CaI₃(SCN) (P2₁)
functional: r2SCAN+rVV10
density: 3.50 g/cm³
energy above competing phases: 181 meV/atom
cohesive energy: 3.78 eV/atom

ScZr2ON2 (I4/mmm)
functional: PBE
theoretical band gap: 0.0 eV

AcPt2Be2C (I4/mmm)
functional: r2SCAN
phonon-limited resistivity at 300 K: 9 μΩ cm

Ba₂AsH (P3̄m1)
functional: r2SCAN
density: 4.38 g/cm³
energy above competing phases: 145 meV/atom
cohesive energy: 3.27 eV/atom

half-Heusler LiMgSb (F4̄3m)
functional: r2SCAN
formation energy: -0.5 eV/atom

LaP₃O₉ (P2₁/c)
functional: r2SCAN
formation energy: -2.7 eV/atom

CsNaTe (P4/nmm)
functional: DD-RSH-CAM with spin-orbit coupling
theoretical excess of the least direct gap over the band gap by DD-RSH-CAM: 0.11 eV

CaPd₂Ge₂ (I4/mmm)
functional: r2SCAN
density: 7.05 g/cm³
energy above competing phases: -29 meV/atom
cohesive energy: 4.34 eV/atom
states at Fermi level: 0.50 per eV per atom

Cs2TiO2F2 (Cm)
functional: r2SCAN+rVV10
volume: 18 Å³/atom

KHgI (P4/nmm)
functional: r2SCAN
electronic permittivity by r2SCAN: 2.59

ScFePtGa₇ (I4mm)
functional: r2SCAN
density: 7.77 g/cm³
energy above competing phases: 46 meV/atom
cohesive energy: 3.83 eV/atom
states at Fermi level: 0.38 per eV per atom

La2NiIrSi2 (Imm2)
functional: r2SCAN+rVV10
formation energy: -0.9 eV/atom

Ta(TeO₃)₂Cl (P1̄)
functional: r2SCAN+rVV10
density: 5.63 g/cm³
energy above competing phases: 11 meV/atom
cohesive energy: 4.97 eV/atom

LuBi2S4Cl (C2/m)
functional: r2SCAN+rVV10
volume: 24 Å³/atom

Li₇Si₂ (R3̄m)
functional: r2SCAN
highest vibration at Γ, without the longitudinal shift: 486 cm⁻¹
lowest optical vibration: 57 cm⁻¹
root-mean-square frequency of the vibrations: 308 cm⁻¹

AgHgAlSe3 (C2221)
functional: r2SCAN+D4
net magnetic moment: 0.0 μB/atom

ZnH₄C₄O₄ (C2)
functional: r2SCAN
net magnetic moment: 0.0 μB/atom

SrPt (Cmcm)
functional: r2SCAN
share of sunlight that a flat surface absorbs: 55 %
plasmonic quality −ε1/ε2 at 633 nm: 0.00
reflectance at 633 nm: 41 %
transmittance of daylight through a film 10 nm thick: 36 %

CaSb₂O₆ (P321)
functional: G₀W₀@r2SCAN
least direct gap by G0W0 from r2SCAN: 4.51 eV
excess of the least direct gap over the band gap by G0W0 from r2SCAN: 0.05 eV

LuCdIn₂ (P4/mmm), element: Cd
functional: r2SCAN, harmonic
root-mean-square displacement of Cd along one axis at 298 K by r2SCAN: 0.105 Å

PdAu2O4 (Cmmm), temperature: 300
functional: Boltzmann equation in PET-OMAD, on a structure that the potential relaxed and DFT didn't
mean lattice thermal conductivity at 300 K by the Boltzmann equation in a learned potential: 40.81 W/(m K)
lattice thermal conductivity in its best direction at 300 K by the Boltzmann equation in a learned potential: 88.57 W/(m K)
lattice thermal conductivity in its worst direction at 300 K by the Boltzmann equation in a learned potential: 10.06 W/(m K)
ratio of the best direction's lattice thermal conductivity to the worst's at 300 K by the Boltzmann equation in a learned potential: 8.80
mean lattice thermal conductivity with one isotope of each element at 300 K by the Boltzmann equation in a learned potential: 41.81 W/(m K)
mean width of the phonons, as a share of their frequency, at 300 K by the Boltzmann equation in a learned potential: 0.6 %

LiMoO₂ (P1̄)
functional: r2SCAN
harmonic heat capacity per volume at 298 K by r2SCAN: 3.32 MJ/(m³·K)

CsHgSbSe₃ (Cmcm)
functional: r2SCAN+rVV10
volume: 31 Å³/atom

BaSrBi (I4/mmm)
functional: r2SCAN+rVV10
density: 5.72 g/cm³
energy above competing phases: -14 meV/atom
cohesive energy: 3.26 eV/atom
states at Fermi level: 0.21 per eV per atom

MgSiTe₃ (Fdd2)
functional: r2SCAN+rVV10
formation energy: -0.3 eV/atom

MgIr₂Al (P4/mmm)
functional: r2SCAN
formation energy: -0.8 eV/atom

NaHgAs (Pbcm)
functional: HSE06
theoretical least direct gap: 1.84 eV
theoretical band gap with spin-orbit coupling: 1.60 eV

HeAs₂Se₃ (Pmn2₁)
functional: r2SCAN
electronic permittivity: 6.82

tetragonal TlInTe₂ (I4/mcm)
functional: r2SCAN, of the electrons alone, at long wavelengths
refractive index: 3.250
birefringence: 0.185

ilmenite-type NiMnO₃ (R3̄)
functional: r2SCAN+rVV10
net magnetic moment: 0.2 μB/atom
measured: saturation moment per atom = 0.152 μB (0 K)

V₂MoO₈ (Cm)
functional: r2SCAN
remark: without LO-TO splitting
highest zone-center phonon frequency: 1037 cm-1

RbAuBr₄ (P2₁/c)
functional: r2SCAN
formation energy: -0.9 eV/atom
measured: formation enthalpy = -497.5 kJ/mol (isoperibol solution calorimetry)